Computed values

According to r2SCAN, Pt3NiAl4 (R3) (remark: without LO-TO splitting) has a highest Γ-point phonon frequency of 371 cm⁻¹. At the PBE+D3(BJ) level, Sb2Se2Te (R-3m) (+2% biaxial strain in the (0001) plane, other dimensions held) (remark: without LO-TO splitting) shows a highest Γ-point phonon frequency of 183 cm⁻¹. At the PET-OMAD-S (machine-learned potential) level, tetragonal Si2W (I4/mmm, #139) ([100] axis strained uniaxially by -2.25%) (remark: without LO-TO splitting) shows a highest Γ-point phonon frequency of 424 cm⁻¹. As measured, Si2W (I4/mmm) has a highest zone-centre phonon of 450 cm⁻¹ (film, Raman scattering). According to MACE-MPA-0+D3(BJ) (machine-learned potential), GaInSeTe (P-6m2, #187) (at a pressure of 4 GPa) (remark: without LO-TO splitting) has a highest Γ-point phonon frequency of 286 cm⁻¹. At the MACE-MPA-0 (machine-learned potential) level, CuGaOSe (P3m1, #156) (remark: without LO-TO splitting) shows a highest Γ-point phonon frequency of 304 cm⁻¹. At the MACE-MPA-0 (machine-learned potential) level, Sr2HfTaO6 (C2/m) (remark: without LO-TO splitting) shows a highest Γ-point phonon frequency of 689 cm⁻¹. According to r2SCAN, Ca3SeSi (Imma, #74) (-3% biaxial strain parallel to (001), zero out-of-plane strain) (remark: without LO-TO splitting) has a highest Γ-point phonon frequency of 315 cm⁻¹. According to PBEsol, purple plague (Al2Au) ([111] axis strained uniaxially by -1%) (remark: without LO-TO splitting) has a highest Γ-point phonon frequency of 268 cm⁻¹. According to SevenNet-0 (machine-learned potential), LaO8ScTa2 (Cm, #8) (remark: without LO-TO splitting) has a highest Γ-point phonon frequency of 880 cm⁻¹. According to SevenNet-0 (machine-learned potential), KO2Sb (R-3m, #166) (remark: without LO-TO splitting) has a highest Γ-point phonon frequency of 385 cm⁻¹. According to rigid-ion Morse (force field), cubic BaO3Zr (remark: without LO-TO splitting) has a highest Γ-point phonon frequency of 815 cm⁻¹. Experimentally, BaO3Zr (Pm-3m) has a highest zone-centre phonon of 516 cm⁻¹ (cubic perovskite, single crystal, infrared reflectivity with Kramers-Kronig analysis). According to MACE-MPA-0 (machine-learned potential), GaIn2Tb (Fm-3m, #225) (remark: without LO-TO splitting) has a highest Γ-point phonon frequency of 99 cm⁻¹. According to PBEsol, BIn2Sb3 (I-4m2, #119) (remark: without LO-TO splitting) has a highest Γ-point phonon frequency of 462 cm⁻¹. According to PBEsol, a nanosheet of BSb (in-plane strain: -1%, biaxial) (remark: without LO-TO splitting) has a highest Γ-point phonon frequency of 747 cm⁻¹. At the MACE-MPA-0 (machine-learned potential) level, Na2NbO6Ta (R3, #146) (remark: without LO-TO splitting) shows a highest Γ-point phonon frequency of 906 cm⁻¹. According to GFN1-xTB (tight binding), Si5C4Ge (P3m1) (remark: without LO-TO splitting) has a highest Γ-point phonon frequency of 776 cm⁻¹. At the SevenNet-l3i5 (machine-learned potential) level, Al2HfO6Sr (R32, #155) (remark: without LO-TO splitting) shows a highest Γ-point phonon frequency of 757 cm⁻¹. At the PET-OMAD-S (machine-learned potential) level, a nanosheet of MoS6TaW (remark: without LO-TO splitting) shows a highest Γ-point phonon frequency of 434 cm⁻¹. At the PET-MAD-S 1.6 (machine-learned potential) level, P2RuTa (Pmm2, #25) (remark: without LO-TO splitting) shows a highest Γ-point phonon frequency of 382 cm⁻¹. According to PBE+D3(BJ), MoSeTe (P-3m1, #164) (-2.4% biaxial strain parallel to (0001)) (remark: without LO-TO splitting) has a highest Γ-point phonon frequency of 328 cm⁻¹. According to PET-MAD-S 1.6+D3(BJ) (machine-learned potential), Ga3In2N5 (C2, #5) (remark: without LO-TO splitting) has a highest Γ-point phonon frequency of 659 cm⁻¹. According to PET-OMat-S (machine-learned potential), zinc-blende GaP (F-43m) (+2% uniaxial strain along [110], other dimensions held) (remark: without LO-TO splitting) has a highest Γ-point phonon frequency of 341 cm⁻¹. Experiment gives unstrained GaP (F-43m) a highest zone-centre phonon of 364.8 cm⁻¹ (far-infrared ellipsometry). At the r2SCAN+D3(BJ) level, CdI2-type Te2Ti (-0.8% biaxial strain parallel to (0001)) (remark: without LO-TO splitting) shows a highest Γ-point phonon frequency of 280 cm⁻¹. At the PBEsol+U level, fluorite O2Pr (Fm-3m, #225) (at a pressure of 4 GPa) (remark: without LO-TO splitting) shows a highest Γ-point phonon frequency of 634 cm⁻¹. According to GFN1-xTB (tight binding), C6NbSi5 (P3m1, #156) (remark: without LO-TO splitting) has a highest Γ-point phonon frequency of 825 cm⁻¹. At the LDA level, CaO2Sr (R-3m, #166) (remark: without LO-TO splitting) shows a highest Γ-point phonon frequency of 462 cm⁻¹. According to r2SCAN, wurtzite InSb (P63mc, #186) (-1% biaxial strain parallel to (0001)) (remark: without LO-TO splitting) has a highest Γ-point phonon frequency of 180 cm⁻¹. Experiment gives unstrained InSb (zinc blende, F-43m) a highest zone-centre phonon of 180 cm⁻¹ (Raman spectroscopy). At the PBE level, orthorhombic RuTe2 ([100] axis strained uniaxially by +2.4%) (remark: without LO-TO splitting) shows a highest Γ-point phonon frequency of 229 cm⁻¹. In the lab, unstrained RuTe2 (Pa-3) shows a highest zone-centre phonon of 247 cm⁻¹ (single crystal, 80 K, far-infrared reflectance peak). At the PET-OMat-S (machine-learned potential) level, AsNiS (Immm, #71) (remark: without LO-TO splitting) shows a highest Γ-point phonon frequency of 344 cm⁻¹. At the PET-OMat-S (machine-learned potential) level, BaBi4Hf2Pd4Sr (R3m, #160) (remark: without LO-TO splitting) shows a highest Γ-point phonon frequency of 162 cm⁻¹. At the PBEsol level, AlAs3Ga2 (Imm2, #44) (+4.5% biaxial strain parallel to (001)) (remark: without LO-TO splitting) shows a highest Γ-point phonon frequency of 330 cm⁻¹. At the PET-OMat-S (machine-learned potential) level, pyrite-type GeO2 (remark: without LO-TO splitting) shows a highest Γ-point phonon frequency of 657 cm⁻¹. In experiments on GeO2 (rutile-type, P42/mnm), the highest zone-centre phonon is 873 cm⁻¹ (300 K, micro-Raman spectroscopy).